DFT results

crystal & space group & case & functional & remark & result & measured \\
\hline
La$_3$C$_2$I & P-3m1 & - & PET-OMAD-S (machine-learned potential) & without LO-TO splitting & top zone-centre optical mode 400 cm⁻¹ & - \\
rocksalt scandium(III) nitride & Fm-3m & - & rVV10 & - & v$_L$ (polycrystal) 9.799 km/s; transverse sound velocity v$_t$ of the polycrystalline aggregate 6.062 km/s; Debye temperature (elastic) 879.1 K & Debye temperature = 721 K \\
Mg$_4$SeTe$_3$ & Cm & under biaxial strain of +3% in the (001) plane, other dimensions fixed & DFT (PBE) & - & ⟨d$_{NN}$⟩ 2.760 Å; min. Se–1NN distance 2.680 Å; largest Se–ligand distance in the first coordination shell 2.732 Å & - \\
Ge2SbInTe5 & P3m1 & - & rVV10 & - & volume per atom 31.3 A^3/atom & - \\
CoCu & P63/mmc & - & SevenNet-0 (machine-learned potential) & - & heat of formation 0.13 eV per atom & - \\
Fe$_3$Mn & Pm-3m & - & DFT (PBEsol) & doubtful & C$_{44}$ 250.8 GPa; Poisson's ratio (Hill) 0.272; v$_L$ (polycrystal) 7.681 km/s; transverse sound velocity v$_t$ of the polycrystalline aggregate 4.301 km/s; Debye temperature (elastic) 662.3 K & - \\
fct iron platinum & - & - & PET-OMat-S (machine-learned potential) & - & bulk modulus K 251 GPa & FePt (L1_0 tetragonal, P4/mmm): bulk modulus = 231 GPa (300 K, high-pressure synchrotron powder XRD) \\
Si2N2O & Cmc21 & -1.5% biaxial strain in the (010) plane & PET-OMat-S (machine-learned potential) & - & total energy per atom referenced to zero strain 5.662 meV/atom; ⟨σ$_∥$⟩ (tension positive) -4.915 GPa & - \\
strontium pernitride & I4/mmm & - & DFT (PBEsol) & - & calculated band gap 0.00 eV & - \\
InCu$_2$Lu & Fm-3m & cell parameters taken from LuAu$_2$In & DFT (PBE) & - & ⟨d$_{NN}$⟩ 3.002 Å; average distance from the Cu site to its 8 nearest neighbors 3.002 Å & - \\
TaPb$_2$FeO$_6$ & Fm-3m & under biaxial strain of +2% in the (111) plane & LDA (VWN)+U & doubtful & largest local magnetic moment (spin contribution) 4.247 μ_B & unstrained TaPb2FeO6 (alloy, R3m): ordered moment = 3.08 μB (for Fe, 10 K, neutron powder diffraction) \\
TiSiN2O & Cc & +2.4% biaxial strain in the (010) plane, other dimensions held & B3LYP & - & calculated band gap 3.88 eV & - \\
Pb$_2$SSe & R-3m & under 4.5 GPa & PET-OMat-S (machine-learned potential) & without LO-TO splitting & top zone-centre optical mode 202 cm⁻¹ & - \\
Cd2Mg2ZnTe5 & R3m & - & SevenNet-0 (machine-learned potential) & - & bulk modulus K 37 GPa & - \\
GaAuS$_2$ & R-3m & - & PW91 & doubtful: it includes the strain energy of another functional's geometry & heat of formation -0.39 eV per atom & - \\
AlB2-type NbB2 & P6/mmm & +2.4% biaxial strain in the (0001) plane, other dimensions held & PET-OMAD-S (machine-learned potential) & - & total energy per atom referenced to zero strain 20.17 meV/atom; ⟨σ$_∥$⟩ (tension positive) 13.99 GPa & - \\